Calculated properties

Calculations on Hg$_2$SeTe(110) (space group Pmc2$_1$) (d$_{slab}$ = 7.7 Å) with PBEsol yield a mean nearest-neighbour distance of 2.640 Å, an extent of the slab's atomic coordinates along the surface normal of 5.783 Å and a separation of the closest pair of atoms of 2.539 Å.
As measured, SnSe (orthorhombic (GeS-type, Pnma)) has an ionisation energy of 4.92 eV ((100) face, XPS secondary cut-off). With rev-vdW-DF2, we obtain for a sheet of alpha-SnSe (space group Pnma) (3 layers) an IP of 4.56 eV.
Calculations on Cd$_3$SeS$_2$(110) (space group Cmc2$_1$) (d$_{slab}$ = 12.6 Å) with PBEsol yield a theoretical band gap of 1.51 eV.
With PBEsol, we obtain for orthorhombic PbCl$_2$(010) (d$_{slab}$ = 9.0 Å) an EA of 3.54 eV.